| crystal | symmetry | case | method | remark | computed band gap [eV] | experimental value |
|---|---|---|---|---|---|---|
| LaSi | Cmcm | - | r2SCAN+D3(BJ) | - | 0.0 | LaSi (Pnma): band gap = 0 eV (a metal, no gap) |
| Pt$_2$NiSi$_4$ | R$\bar{3}$m, rhombohedral | - | mBEEF | - | 0.0 | - |
| SrMg$_4$ | I4/m, tetragonal | - | HISS | - | 0.0 | - |
| MgB$_2$ | - | thin (10$\bar{1}$1)-oriented layer, thickness ≈ 11 Å | r2SCAN | - | 0.0 | - |
| VSiSb | P4/nmm, tetragonal | (100) surface plane, t$_{film}$ = 8.8 Å | MVS | doubtful | 0.0 | - |
| Ca$_3$Ni$_4$In$_4$ | - | thin (001)-oriented layer, roughly 8 angstroms thick, using the ordered phase's crystallographic axes, outermost indium atoms replaced by zinc | LDA | - | 0.0 | - |
| In$_3$Ga$_2$PAs$_4$ | Imm2, orthorhombic | - | HSE12 | - | 1.0 | - |
| PbS | P21/m | (010) surface, 8.0 Å film | LDA | - | 1.2 | bulk PbS (Fm-3m): band gap = 0.42 eV (300 K) |
| NbPt$_6$Ni$_2$ | C2/m, monoclinic | (100) surface plane, t$_{film}$ = 22.0 Å | r2SCAN | - | 0.0 | - |
| orthorhombic Bi$_2$SiO$_5$ | Cmc2$_1$, orthorhombic | - | PBEsol | - | 2.7 | - |
| La$_5$Cu$_4$Zn | P4/mmm, tetragonal | (101) surface plane, t$_{film}$ = 3.5 Å | r2SCAN | - | 0.0 | - |
| RhAl8 | I4/mmm | (001) surface, 7.9 Å film | rev-vdW-DF2 | - | 0.0 | - |
| ZnAs$_2$ | P4$_3$2$_1$2, tetragonal | (001) surface plane, t$_{film}$ = 14.5 Å | HSEsol | - | 1.8 | bulk ZnAs2 (P21/c): band gap = 0.98 eV (300 K, exciton line in transmission plus binding energy) |
| In$_3$Al$_2$P$_4$As | Imm2, orthorhombic | (010) surface plane, t$_{film}$ = 8.1 Å | BEEF-vdW | - | 1.2 | - |
| Mg$_3$Pt$_2$PdGa$_3$ | P$\bar{6}$2m, hexagonal | (10$\bar{1}$0) surface plane, t$_{film}$ = 12.0 Å | HSEsol | - | 0.0 | - |
| Al8N4AsP3 | Cm | - | HSE06 | - | 0.8 | - |
| Al$_5$As$_2$P$_2$Sb | Imm2, orthorhombic | - | HSE06 | - | 1.4 | - |
| rhombohedral KNbO$_3$ | R3m, rhombohedral | - | DD-PBE0 | - | 3.6 | - |
| In5NP3As | Cm | - | HISS | - | 0.4 | - |
| TiVRu$_4$Ni$_2$ | Cmmm, orthorhombic | - | HSE06 | - | 0.0 | - |
| Ta5WMo6 | Immm | - | HSE06 | - | 0.0 | - |
| HgGe$_2$Se$_2$Te | Cm, monoclinic | - | HSE06 | - | 0.0 | - |
| TlCdInBr$_6$ | P312, trigonal | (11$\bar{2}$0) surface plane, t$_{film}$ = 3.5 Å | PBEsol | - | 3.3 | - |
| CrRh$_3$ | Pm$\bar{3}$m, cubic | - | PBEsol+SOC | - | 0.0 | - |
| CuCN$_2$ | Cmcm, orthorhombic | (100) surface plane, t$_{film}$ = 4.5 Å | PBEsol | - | 0.0 | - |
| Ti2InGa | P4/mmm | (110) surface, 4.1 Å film | LDA | - | 0.0 | - |
| CsO3 | P21/c | (100) surface, 11.6 Å film | PBEsol | doubtful: the cells may differ in a second way, such as a distortion that only some of them made, so their differences needn't come from the stated change | 0.2 | - |
| InAlO$_3$ | R3c, rhombohedral | (11$\bar{2}$0) surface plane, t$_{film}$ = 7.7 Å | HISS | - | 4.3 | - |
| BaIrPtGa$_2$ | P4/nmm, tetragonal | - | HSE06 | - | 0.0 | - |
| TiAu2Zn2 | Cmcm | (001) surface, 4.3 Å film | HSE06 | - | 0.0 | - |
| ZrTiCu | - | (110) film, about 9 Å thick, with Ag for the outermost Cu | HISS | - | 0.0 | - |
| Ca2SnSe4 | Pbam | (010) surface, 5.8 Å film | r2SCAN | - | 1.3 | - |